DFT results

HfGeSi2O8 in P2/m by SCAN => CBM effective mass 0.61 m_e
cubic AgIn in Pm-3m, #221 by PBE => volume per atom 21.5 Å³/atom
cubic perovskite PbSnO3 in Pm-3m by PBE0@PBE => calculated energy band gap 3.36 eV; vs experimental value: PbSnO3 (Fd-3m): band gap = 2.8 eV (powder, UV-vis diffuse reflectance)
CoNi2Cu2 in R3m, -0.75% biaxial strain in the (0001) plane by r2SCAN => volume per atom 10.8 Å³/atom
tetragonal InGa2P2As in I-4m2, #119 by HSE06 => calculated minimum direct energy gap 1.405 eV
hexagonal zinc telluride in P6_3mc, #186 by CHGNet 0.3.0 (machine-learned potential) => bulk modulus B 57 GPa; vs experimental value: ZnTe (F-43m): bulk modulus = 51 GPa
tetragonal CdCoO3 in P4/mmm, #123 by revTPSS => net magnetic moment μ 0.47 μ_B/atom
trigonal Al2NP in P3m1, #156, at 5 GPa by PBE0 => calculated minimum direct energy gap 1.234 eV
RuNbN2 in P2/m by LDA => volume per atom 9.8 Å³/atom
monoclinic Ni2InSb in P2_1, #4 by PET-OMat-S (machine-learned potential) (remark: doubtful: it relaxed to a cell whose proportions differ from the given one's by over 8%) => lowest optical-branch frequency at the BZ center (negative for an imaginary mode) 46.87 cm-1
HfZrS4 in R-3m by MACE-MPA-0 (machine-learned potential) => volume per atom 18.3 Å³/atom
Ag2Mn9O19 in C2/m by PBE+U => net magnetic moment μ 0.95 μ_B/atom
cubic Y4MgZnSe8 in F-43m, #216 by PBE0@PBE => calculated energy band gap 2.26 eV
melilite-type SrGdAl3O7 in Cmm2, #35 by PBE+U => highest spin magnetic moment among all atomic sites 6.840 μ_B
rhombohedral Ga2AsN3 in R3, #146 by r2SCAN => mass per unit volume 5.649 g/cm³, nearest-neighbor distance averaged over all atoms 1.949 Å, unit-cell parameter a 5.896 Å, cell length c 15.02 Å, mean distance between the arsenic site and the 4 closest atoms 2.070 Å
monoclinic PbZn3Se2Te2 in Cm, #8 by HSE06@PBE => calculated energy band gap 1.46 eV
hexagonal NaSb in P6_3/mmc, #194, started as wurtzite by PBE (remark: doubtful) => average electron speed at the Fermi level 3.469 10⁵ m/s
tetragonal Pb2HfNbO6 in P4/mmm, #123, +0.75% biaxial strain in the (100) plane by CHGNet 0.3.0 (machine-learned potential) => E_strained − E_unstrained 1.307 meV per atom, average in-plane normal stress (+ tensile, − compressive) 1.997 GPa
cubic ScTaTi4 in F-43m, #216, on the lattice of ScTaV4 by PBEsol => net magnetic moment μ 0.50 μ_B/atom
BaB6 in Pm-3m, +1.5% biaxial strain in the (111) plane by revPBE+D3(BJ) (remark: without LO-TO splitting) => ω_max(Γ) 1124 cm-1
tetragonal RuCuAl in I4mm, #107 by PBEsol => unit-cell parameter a 2.984 Å, cell length c 8.659 Å, mass per unit volume 8.254 g/cm³, nearest-neighbor distance averaged over all atoms 2.535 Å
matlockite (PbFCl), -3% biaxial strain in the (001) plane by SevenNet-l3i5 (machine-learned potential) => volume per atom 20.8 Å³/atom; vs experimental value: unstrained PbFCl (P4/nmm): volume = 20.40 Å³/atom (diffraction)
monoclinic Pd3IrPt2Ge3 in Pm, #6, +3% biaxial strain in the (010) plane, other dimensions held by PBEsol => density of electronic states g(E) within roughly 0.2 eV on either side of the Fermi level 0.377 states/eV per atom, average in-plane normal stress (+ tensile, − compressive) 11.03 GPa
t-zirconium dioxide, +2% uniaxial strain along [110] by PBEsol => E_strained − E_unstrained 5.545 meV per atom, σ (uniaxial, tension positive) 8.300 GPa